DFT results

Calculations on tetragonal Rh2CdGa intermetallic (P4/mmm, tetragonal) with DFT-r2SCAN yield a heat of formation of -0.51 eV atom⁻¹. Calculations on the (001) surface of TmYPd (Pnma) with RPBE (remark: on (001), next to Tm and Y) yield a final-state energy EFS for CH4 dissociation (adjacent fragments, RPBE) of -0.45 eV. With DFT-r2SCAN, we obtain for CsWBr6 (I-4m2) an atomic volume of 38.9 Å³ per atom. Calculations on downeyite (selenium(IV) oxide) with HSE06+D3 yield a calculated electronic band gap of 5.19 eV. With DFT-r2SCAN, we obtain for Mn4Ta2O9 (P-3c1) a bulk modulus B of 160 GPa. Measurements on Mn4Ta2O9 (P-3c1) find a bulk modulus of 153.3 GPa (powder, high-pressure synchrotron XRD). With r²SCAN+rVV10, we obtain for CuHg2GaSe4 (I-42m) an atomic volume of 25.0 Å³ per atom. With DFT-r2SCAN, we obtain for cubic PdSnS (palladium tin sulfide) (P213, cubic) a heat of formation of -0.54 eV atom⁻¹. With DFT-r2SCAN, we obtain for orthorhombic Mg2CrGa3 intermetallic (Cmcm, orthorhombic) a surface energy γ of the lowest-energy face in its most stable termination of 0.78 J/m2 and a work function Φ for the most stable facet and termination of 3.87 eV. Calculations on cubic Sr6HfO8 (strontium hafnium oxide) (Fm-3m, cubic) with the study of doping limits (r²SCAN, against HSE06's band edges) yield an n-type dopability limit below the conduction-band minimum (CBM) of -0.24 eV and an EF − EV at the p-type doping limit of 1.46 eV. Calculations on the (01-15) facet of rhombohedral ScTi2N2 (scandium titanium nitride) (R-3m, rhombohedral) with DFT-r2SCAN yield an E_vac − EF of 3.46 eV. With DFT-r2SCAN, we obtain for GdAuZn2 (Cmcm) a largest site-resolved magnetic moment of 7.17 μB, a μ_0M_s of 1.17 T, a magnitude of the spin polarization at the Fermi level of 6 % and a FM stabilisation energy against the most favourable competing order of 23 meV per magnetic atom. Calculations on rhombohedral gadolinium oxyfluoride with an estimate of Ce³⁺'s light (r²SCAN+U ΔSCF and a learned potential's force constants, scaled to measurement) yield an estimated Ce³⁺ 5d→4f emission energy of 3.08 eV. With DFT-r2SCAN, we obtain for the (010) surface of SbO2 (Pnna) a γ_surf of 0.49 J/m2. Calculations on SrPdIn4 (Cmcm) with DFT-r2SCAN yield a density of 7.33 g/cm3, an energy relative to the most stable decomposition products of 2 meV/atom, a cohesive energy of the solid of 3.14 eV atom⁻¹ and a Fermi-level density of states of 0.35 per eV per atom. Calculations on the (0001) facet of rhombohedral Bi3S4 (bismuth sulfide) (R-3m, rhombohedral) with r²SCAN+rVV10 yield a γ_surf of 0.15 J/m2. With DFT-HSE06, we obtain for rhombohedral NiPtF6 (nickel platinum fluoride) (R-3, rhombohedral) a calculated electronic band gap of 4.30 eV.